{"formula": "Ru2B3C", "sg": "Pmn21, No. 31", "xc": "PET-OMat-S (machine-learned potential)", "energy of formation [eV per atom]": 0.0}
{"formula": "Ge2Al2Se5", "sg": "P-3m1, No. 164", "xc": "DFT (LDA)", "remark": "doubtful: it includes the strain energy of another functional's geometry", "energy of formation [eV per atom]": -0.5}
{"formula": "GeSi11", "sg": "C2, No. 5", "xc": "DFT (LDA)", "energy of formation [eV per atom]": 0.0}
{"formula": "HfCoPtSi2", "sg": "Cmme, No. 67", "xc": "DFT-PBEsol", "energy of formation [eV per atom]": -0.8}
{"formula": "BaPtSb", "sg": "P-6m2, No. 187", "xc": "MACE-MPA-0 (machine-learned potential)", "energy of formation [eV per atom]": -1.0}
{"formula": "L11 PtCo", "sg": "R-3m", "measured": "PtCo (P4/mmm): formation enthalpy -25 kJ/mol (thermochemical compilation)", "xc": "optB86b-vdW", "remark": "not the ground state; doubtful: it includes the strain energy of another functional's geometry", "energy of formation [eV per atom]": 0.0}
{"formula": "TiSnS4", "sg": "P3m1, No. 156", "xc": "DFT-PBE", "remark": "doubtful: it includes the strain energy of another functional's geometry", "energy of formation [eV per atom]": -0.8}
{"formula": "In8P7As", "sg": "Cm, No. 8", "xc": "MS2", "remark": "doubtful: it includes the strain energy of another functional's geometry", "energy of formation [eV per atom]": -0.2}
{"formula": "spinel CoCr2O4", "sg": "Fd-3m", "measured": "formation enthalpy -1437.5 kJ/mol (298.15 K)", "xc": "DFT (LDA)", "remark": "doubtful: it includes the strain energy of another functional's geometry", "energy of formation [eV per atom]": -1.9}
{"formula": "BiSbSe2Te", "sg": "R3m, No. 160", "xc": "r²SCAN+D3(BJ)", "energy of formation [eV per atom]": -0.3}
{"formula": "Ba2Mn6O13", "sg": "C2/m, No. 12", "xc": "PBE+U", "energy of formation [eV per atom]": -2.2}
{"formula": "Ti2NiZn", "sg": "P4/mmm, No. 123", "xc": "DFT-PBEsol", "energy of formation [eV per atom]": -0.3}